{"compound": "InScSe2", "space_group": "P63/mmc", "system": "+2% equibiaxial strain in (0001)", "method": "DFT-PBEsol", "remark": "without LO-TO splitting", "highest Γ-point phonon frequency [cm^-1]": 277}
{"compound": "Ga6Si5", "space_group": "R-3c", "method": "DFT-r2SCAN", "remark": "without LO-TO splitting", "highest Γ-point phonon frequency [cm^-1]": 426}
{"compound": "dibismuth triselenide (Bi2Se3)", "space_group": "R-3c", "method": "DFT-HSE06", "calculated density [g/cm^3]": 6.943, "nearest-neighbor distance averaged over all atoms [Å]": 2.890, "lattice parameter a [Å]": 7.445, "lattice parameter c [Å]": 19.57, "Se-site bond length averaged over the 8 nearest neighbours [Å]": 3.403, "experiment": "Bi2Se3 (R-3m): density 7.51 g/cm³ (298 K)"}
{"compound": "Rb2NbSeCl5", "space_group": "I4mm", "method": "r²SCAN+D3(BJ)", "formation energy [eV atom⁻¹]": -1.83}
{"compound": "BBiO4Sr", "space_group": "C2/m", "method": "DFT-r2SCAN", "remark": "doubtful: two programs disagree under PBEsol", "computed direct gap Eg,dir [eV]": 3.783}
{"compound": "In2SnBi2", "space_group": "C2/m", "method": "DFT-r2SCAN", "remark": "without LO-TO splitting", "highest Γ-point phonon frequency [cm^-1]": 113}
{"compound": "AsO6SbSc2", "space_group": "R3m", "system": "-1.6% equibiaxial strain in (10-10)", "method": "r²SCAN-L", "energy relative to the unstrained structure [meV per atom]": 3.887, "mean biaxial stress (tension positive) [GPa]": -2.145}
{"compound": "lanthanum tungsten nitride (LaWN3)", "space_group": "Pmc21", "method": "HISS", "computed energy band gap [eV]": 1.46, "experiment": "LaWN3 (R3c): band gap 1.2 eV (powder)"}